DFT results

crystal & symmetry & case & method & remark & result & measured \\
\hline
In$_{5}$AlP$_{4}$As$_{2}$ & P3m1, trigonal & (0001) in-plane biaxial strain of -3% & r2SCAN & - & total energy per atom referenced to zero strain 22.29 meV per atom; mean in-plane stress (negative in compression) -4.819 GPa & - \\
HfSSe & P3m1, trigonal & - & HSE06 & - & calculated E$_{g}$ 1.24 eV & - \\
PtCuAl2 & P4mm & - & EAM (force field) & doubtful: it relaxed to a cell whose proportions differ from the given one's by over 8%; without LO-TO splitting & highest-frequency Γ mode without LO–TO splitting 294 1/cm & - \\
mitrofanovite Pt$_{3}$Te$_{4}$ & - & (0001) in-plane biaxial strain of +3% & PBE+D3(BJ) & - & unit cell dimension a 4.122 Å; lattice parameter c 33.66 Å; mass density 11.02 g/cm³; mean nearest-neighbour distance 2.679 Å; smallest first-neighbour distance of platinum 2.648 Å; d$_{max}$ from Pt to its first coordination shell 2.753 Å & unstrained Pt3Te4 (R-3m): a = 3.987, c = 35.361 Å (powder X-ray diffraction) \\
W$_{2}$Mo$_{2}$S$_{5}$Se$_{3}$ & Pm, monoclinic & uniaxial strain ε = -1.2% along [100] & PBE+D3(BJ) & - & atomic volume 18.2 Å^3/atom & - \\
YScN2 & P4/mmm & -0.8% uniaxial strain along [110] & PET-MAD-S 1.6 (machine-learned potential) & - & wavenumber of the lowest-lying optical phonon at the Brillouin zone centre (negative if imaginary) -43.39 1/cm & - \\
Rh & - & - & LDA & - & N(E) within ~0.2 eV of E$_{F}$ 1.260 states/eV per atom; Fermi velocity averaged over the Fermi surface 6.259 10⁵ m/s & - \\
HfMoSi2 & Pmm2 & - & r2SCAN & - & formation energy per atom -0.31 eV atom⁻¹ & - \\
Hg$_{2}$MgZn$_{3}$Se$_{6}$ & Cc, monoclinic & - & PBEsol & - & CBM effective mass 0.06 m_e & - \\
AlGa$_{2}$N$_{3}$ & Cc, monoclinic & -1.5% [100] uniaxial strain, lateral dimensions fixed & PBEsol & - & mean nearest-neighbour distance 1.898 Å; smallest first-neighbour distance of gallium 1.930 Å; d$_{max}$ from Ga to its first coordination shell 1.946 Å & - \\
ZnAl$_{2}$GeN$_{4}$ & Pm, monoclinic & - & PBE & - & atomic volume 11.3 Å^3/atom & - \\
MoSeTe & P3m1, trigonal & P3m1-ordered, unlike-pair fraction 14% & LDA & - & formation energy per atom -0.41 eV atom⁻¹ & - \\
Fe$_{2}$AlB$_{2}$ & Cmmm, orthorhombic & - & PBE & - & N(E) within ~0.2 eV of E$_{F}$ 0.391 states/eV per atom; spin polarisation in the vicinity of the Fermi level -5.64 %; maximum site-projected spin moment 1.356 Bohr magnetons & ordered moment = 1.3 μB (for Fe, at 8 K, by neutron diffraction, on a powder) \\
B2 RbCl & - & uniaxial strain ε = +3.6% along [110] & PBE & - & atomic volume 32.5 Å^3/atom & unstrained RbCl (Fm-3m): volume = 35.60 Å³/atom (diffraction) \\
BiSbSeTe$_{2}$ & P2$_{1}$/m, monoclinic & (010) in-plane biaxial strain of +2.4% & SevenNet-0+D3(BJ) (machine-learned potential) & - & wavenumber of the lowest-lying optical phonon at the Brillouin zone centre (negative if imaginary) 28.60 1/cm & - \\
InLiO & P4/mmm, tetragonal & - & LDA & - & mass density 6.018 g/cm³; mean nearest-neighbour distance 2.119 Å; unit cell dimension a 2.931 Å; lattice parameter c 4.424 Å; mean bond length between the Li site and its 2 nearest neighbours 2.073 Å & - \\
WNiGe & P4/nmm, tetragonal & - & MACE-MPA-0 (machine-learned potential) & without LO-TO splitting & highest-frequency Γ mode without LO–TO splitting 308 1/cm & - \\
TaMnCoAl & F-43m, cubic & - & SevenNet-0 (machine-learned potential) & - & atomic volume 13.3 Å^3/atom & - \\
CsCl-type CsAu & Pm-3m, cubic & uniaxial strain ε = -2.4% along [001] & SevenNet-l3i5+D3(BJ) (machine-learned potential) & - & atomic volume 38.1 Å^3/atom & unstrained CsAu (Pm-3m): volume = 38.71 Å³/atom (diffraction) \\
La3CoSnO8 & Cmcm & - & PBE+U & - & unit cell dimension a 6.108 Å; lattice parameter b 16.94 Å; lattice parameter c 7.631 Å & - \\
CrTiCN & Cm, monoclinic & - & revPBE & - & N(E) within ~0.4 eV of E$_{F}$ 0.333 states/eV per atom; maximum site-projected spin moment 1.732 Bohr magnetons & - \\
BaSrTi2O6 & I4mm & - & PBEsol & - & atomic volume 12.3 Å^3/atom & - \\
GeSnBr$_{2}$I$_{2}$ & R3m, rhombohedral & - & LDA & - & atomic volume 32.2 Å^3/atom & - \\
Hf$_{3}$SiO$_{8}$ & P-43m, cubic & - & MACE-MPA-0+D3(BJ) (machine-learned potential) & - & formation energy per atom -3.58 eV atom⁻¹ & - \\